Ti2FePt2CuAl2 [P-4m2]
functional: r²SCAN
DOS near E_F (about ±0.4 eV): 0.470 states/eV per atom
electron spin polarization in an energy window around E_F: 10.62 %
largest local magnetic moment (spin contribution): 2.102 μ_B

Mn2Fe5Ni7 [P4/mmm], Ag substituting for Ni (site 2 of 4), 7.14% Ag
functional: r²SCAN
DOS near E_F (about ±0.4 eV): 0.567 states/eV per atom
electron spin polarization in an energy window around E_F: -40.68 %
total spin magnetic moment of the cell: 50.08 μ_B
largest local magnetic moment (spin contribution): 3.437 μ_B

alpha-copper pyrovanadate
functional: MACE-MPA-0 (machine-learned potential)
remark: not the ground state
cell volume per atom: 14 Å3/atom
observed: volume 12.67 Å³/atom (diffraction)

IrZrP [P-62m]
functional: MVS
calculated VBM–CBM gap: 0.0 eV

MoNbV2Te8 [Pmm2], neutral vanadium vacancy (site 2 of 2), 24-atom cell
functional: PBEsol+DMFT
maximum long-time d-shell magnetic moment in the paramagnetic phase: 0.524 μ_B
largest instantaneous d-electron local moment: 1.961 μ_B

LaPt4Zn2Al [R-3m], (10-10) surface, 6.2 Å film
functional: GGA-PBEsol
γ_surf: 1.6 J m-2

Y2La2Ge2O [I4/mmm]
functional: r²SCAN
remark: doubtful: the average over energy may be far from the value at the Fermi level itself, and can even change the other way
DOS near E_F (about ±0.4 eV): 0.731 states/eV per atom

(001)-oriented Cr2W3 surface [P4/mmm], 7.6 Å film
functional: HSE
calculated VBM–CBM gap: 0.0 eV

GaAlPSb [P-4m2], neutral P-on-Ga antisite, 32-atom cell, from the pure elements
functional: SevenNet-l3i5 (machine-learned potential)
formation enthalpy: 1.6 eV

AgRh2Zr2 [P4/mbm]
functional: SG4
DOS near E_F (about ±0.4 eV): 0.699 states/eV per atom

Hg4SiSe6 [Cc], Bi at the Si position, 1 in 4
functional: PET-OMat-S (machine-learned potential)
ΔE_sub: 1.8 eV

BaTiO3 [Amm2]
functional: GGA-PBEsol
a-axis length: 3.954 angstrom
b lattice parameter: 5.655 angstrom
unit cell dimension c: 5.672 angstrom
density: 6.106 g/cc
mean nearest-neighbor separation: 2.072 angstrom
average distance from Ba to its 12 nearest neighbors: 2.821 angstrom
observed: a = 3.99, b = 5.669, c = 5.682 Å (diffraction, on the paper's own axes); BaTiO3 (perovskite, P4mm): density 6 g/cm³ (approximate)